compound	space group	system	method	result	experiment
C6N6O3	P21/c	at 4 GPa	r2SCAN+D3(BJ)	distance from N to its farthest first-shell neighbor 1.371 angstrom; volumetric strain -16.77 %	-
BaVAsO6	P-31m	-	PET-MAD-S 1.6+D3(BJ) (machine-learned potential)	mean atomic volume 14 Å^3/atom	-
SrAgAs	Immm	-	PET-MAD-S 1.6 (machine-learned potential)	mean atomic volume 25 Å^3/atom	SrAgAs (P63/mmc): volume 24.55 Å³/atom (diffraction)
PbCd3S2Se2	R3m	-	PET-OMat-S (machine-learned potential)	formation energy per atom -0.5 eV per atom	-
In5GaP2As4	P4mm	at 1.5 GPa	MACE-MPA-0 (machine-learned potential)	mean atomic volume 22 Å^3/atom	-
Na2PbI4	Imma	-	PET-OMat-S (machine-learned potential)	bulk elastic modulus 15 GPa	-
MnSeO4	Cmcm	biaxially strained by -1.5% in the (001) plane	DFT (PBEsol)	mean atomic volume 13 Å^3/atom	unstrained MnSeO4 (Pnma): volume 13.39 Å³/atom (diffraction)
CrRh5	P4/mmm	-	DFT (r2SCAN)	formation energy per atom 0.0 eV per atom	-
NbMo2Si3C6	P3m1	-	revTPSS	calculated band gap E_g 0.0 eV	-
Zr2FeZn3	P63/mmc	-	PBEsol+DMFT	largest long-lived d-shell local moment in the paramagnetic state 0.798 μ_B; largest unscreened (instantaneous) d-shell local moment 1.950 μ_B; quasiparticle mass enhancement factor m*/m_b 1.383	-
ZrMoWO8	Cm	-0.75% axial strain in the [010] direction	G0W0+BSE	E_b (lowest direct exciton) 0.835 eV; refractive index at 589 nm including excitonic effects 2.029	-
GeIn2Te4	I-4m2	-	DFT (PBEsol)	formation energy per atom -0.1 eV per atom	-
BaSn6	Cmcm	-	DFT (r2SCAN)	calculated density 5.884 g/cm³; average nearest-neighbour interatomic distance 2.981 angstrom; lattice parameter a 4.634 angstrom; b-axis lattice constant 14.45 angstrom; length of lattice vector c 14.32 angstrom; mean distance d_avg of the 4 nearest atoms from the Sn site 2.926 angstrom	-
M'-LuTaO4	P2/c	-1.5% biaxial strain in the (010) plane	SCAN	calculated band gap E_g 4.5 eV	-
Cd3Zn3Se5Te	P3m1	biaxially strained by +0.8% in the (0001) plane	DFT (r2SCAN)	energy relative to the unstrained structure 0.847 meV atom⁻¹; half-trace of the in-plane stress tensor (compression negative) 0.737 GPa	-
CuInTe2	Pmn21	biaxially strained by +3% in the (001) plane, cell otherwise fixed	HISS	calculated E_g^dir 0.690 eV; energy relative to the unstrained structure 15.70 meV atom⁻¹; half-trace of the in-plane stress tensor (compression negative) 2.546 GPa	CuInTe2 (chalcopyrite, I-42d): band gap 0.97 eV (single crystal, 1.1e+17 carriers per cm³, 300 K, n-type, annealed in In, optical absorption)